YBi3Ti3O12 in Pc, No. 7 was studied in r2SCAN, where its volume equals 13 Å³ per atom.
Pd6SnTeS in I4mm, No. 107 was studied in r2SCAN, where its volume equals 18 Å³ per atom.
Within r2SCAN, Er6Zn23 in Fm-3m, No. 225 is found to have a volume of 17 Å³ per atom. As measured, it has a volume of 17.37 Å³/atom (diffraction).
Within r2SCAN, ZrCoZnIn in F-43m is found to have a volume of 16 Å³ per atom.
AcNbVO6 in C2, No. 5 was studied in r2SCAN+U, where its volume equals 14 Å³ per atom.
Cr2CoIr8 in C2/m was studied in r2SCAN, where its volume equals 14 Å³ per atom.
lepidocrocite (FeO2H) in Cmcm, No. 63 was studied in r2SCAN+U, where its volume equals 9 Å³ per atom. In the lab, FeO2H (Cmcm) shows a volume of 9.26 Å³/atom (diffraction).
Ca3BiO3Cl3 in Pnma, No. 62 was studied in r2SCAN, where its volume equals 20 Å³ per atom.
Ra3MnTa2O9 in P-3m1, No. 164 was studied in r2SCAN+U, where its volume equals 15 Å³ per atom.
Within r2SCAN+rVV10, Y3RuSe in P21/m is found to have a volume of 26 Å³ per atom.
TlNiPuF6 in P-31c, No. 163 was studied in r2SCAN+U, where its volume equals 19 Å³ per atom.
Within r2SCAN, YBO3 in Ama2, No. 40 is found to have a volume of 12 Å³ per atom. Measurements on YBO3 (Cmcm) find a volume of 10.89 Å³/atom (diffraction).
Within r2SCAN+U+rVV10, K3LiMn2Br9 in P-3m1, No. 164 is found to have a volume of 29 Å³ per atom.
Sr2CuF7 in C2/c, No. 15 was studied in r2SCAN, where its volume equals 15 Å³ per atom.
YCu2As2 in P-3m1, No. 164 was studied in r2SCAN, where its volume equals 19 Å³ per atom.
Within r2SCAN, V2Mn4Ga3C3 in C2/c, No. 15 is found to have a volume of 12 Å³ per atom.